Crystal  Space group  System  lab value  Method  Remark  Result
hexagonal SnNi3(0001) surface  -  6.4 Å thick film  -  optB88-vdW  doubtful  electronic density of states near the Fermi level (within about 0.2 eV) 1.121 states/eV per atom
germanium diselenide  P-3m1, no. 164  two-dimensional crystal, 4-layer-thick film  -  optB88-vdW  -  electronic density of states near the Fermi level (within about 0.2 eV) 0.304 states/eV per atom
Cu3Zn  R-3m  (11-20) surface, 7.6 Å film  -  DFT (LDA)  -  electronic density of states near the Fermi level (within about 0.2 eV) 0.288 states/eV per atom
TiZrCS(11-20) surface  R3m, no. 160  10.0 Å thick film  -  DFT-PBE  -  electronic density of states near the Fermi level (within about 0.2 eV) 0.370 states/eV per atom
FeVB2  Amm2, no. 38  -  -  DFT-r2SCAN  -  electronic density of states near the Fermi level (within about 0.2 eV) 0.452 states/eV per atom; ⟨vF⟩ 3.111 10⁵ m/s; spin polarisation of the electronic states near the Fermi level -2.59 %; max. atomic spin moment ms 2.041 Bohr magnetons
YLuPCl(11-20) surface  R3m, no. 160  3.9 Å thick film  -  DFT-PBEsol  -  electronic density of states near the Fermi level (within about 0.2 eV) 0.678 states/eV per atom
TiCo(110) surface  Pm-3m, no. 221  16.6 Å thick film  -  DFT-PBE  -  electronic density of states near the Fermi level (within about 0.2 eV) 0.769 states/eV per atom; spin polarisation of the electronic states near the Fermi level 41.87 %; max. atomic spin moment ms 0.965 Bohr magnetons
cobalt  Fm-3m, no. 225  -  Co (cubic close-packed (fcc), nanocrystalline, Fm-3m): ordered moment = 1.8 μB (film, 21.6 nm, for Co, 300 K, SQUID magnetometry)  WC  -  electronic density of states near the Fermi level (within about 0.2 eV) 1.137 states/eV per atom; ⟨vF⟩ 3.758 10⁵ m/s; spin polarisation of the electronic states near the Fermi level -72.73 %; max. atomic spin moment ms 1.643 Bohr magnetons
NbW2CrP2  P4mm  -  -  DFT-PBE  -  electronic density of states near the Fermi level (within about 0.2 eV) 0.540 states/eV per atom
InAg3  -  film with its surfaces parallel to the (111) planes, thickness of about 10 Å, with substitution of the outermost In by Sn  -  DFT-PBE  doubtful  electronic density of states near the Fermi level (within about 0.2 eV) 0.432 states/eV per atom
Au4Ag  R-3m  (10-11) surface, 5.0 Å film  -  DFT-PBEsol  -  electronic density of states near the Fermi level (within about 0.2 eV) 0.302 states/eV per atom
Tl2PbSnTe4  -  (100) film, about 7 Å thick ({0001} on the underlying hexagonal axes), with Rb for the outermost Tl  -  DFT-PBEsol  -  electronic density of states near the Fermi level (within about 0.2 eV) 0.689 states/eV per atom
CoFeSi4(001) surface  C2/m, no. 12  12.9 Å thick film  -  DFT-PBE  doubtful  electronic density of states near the Fermi level (within about 0.2 eV) 0.571 states/eV per atom
SnIn  P4/mmm, no. 123  -  -  DFT (LDA)  -  electronic density of states near the Fermi level (within about 0.2 eV) 0.488 states/eV per atom; ⟨vF⟩ 11.11 10⁵ m/s
Fe3Ge  Pm-3m  (111) surface, 4.1 Å film  -  DFT-PBEsol  -  electronic density of states near the Fermi level (within about 0.2 eV) 1.099 states/eV per atom; spin polarisation of the electronic states near the Fermi level -51.21 %; max. atomic spin moment ms 2.269 Bohr magnetons
titanium disulfide  P-3m1, no. 164  two-dimensional crystal, 1 layer thick  -  PBE+D3(BJ)  -  electronic density of states near the Fermi level (within about 0.2 eV) 0.148 states/eV per atom
ZnNiTe2  P-3m1  (10-10) surface, 11.0 Å film  -  DFT-r2SCAN  -  electronic density of states near the Fermi level (within about 0.2 eV) 0.595 states/eV per atom
ZrTiN2  P-6m2  (11-20) surface, 6.1 Å film  -  DFT-PBE  -  electronic density of states near the Fermi level (within about 0.2 eV) 0.566 states/eV per atom
Ru2TaTi  P4/mmm, no. 123  -  -  WC  -  electronic density of states near the Fermi level (within about 0.2 eV) 0.913 states/eV per atom; ⟨vF⟩ 2.946 10⁵ m/s
Sn2ZnNi  -  film with its surfaces parallel to the (10-10) planes, thickness of about 7 Å, with substitution of the outermost Sn by Ge  -  DFT-PBEsol  doubtful  electronic density of states near the Fermi level (within about 0.2 eV) 0.417 states/eV per atom
InCuAu(001) surface  Cmcm, no. 63  11.3 Å thick film  -  LDA (VWN)  -  electronic density of states near the Fermi level (within about 0.2 eV) 0.372 states/eV per atom
PtAu  R-3m  (10-10) surface, 4.9 Å film  -  DFT-PBE  -  electronic density of states near the Fermi level (within about 0.2 eV) 0.968 states/eV per atom
hexagonal close-packed rhodium  -  -  -  DFT-PBE  -  electronic density of states near the Fermi level (within about 0.2 eV) 1.634 states/eV per atom
NiPdMn2  -  film with its surfaces parallel to the (110) planes, slab thickness of about 8 Å, indexed in the ordered cell, Mn atoms nearest the surface replaced with V  -  DFT-PBE  -  electronic density of states near the Fermi level (within about 0.2 eV) 1.107 states/eV per atom; spin polarisation of the electronic states near the Fermi level 47.78 %; max. atomic spin moment ms 3.585 Bohr magnetons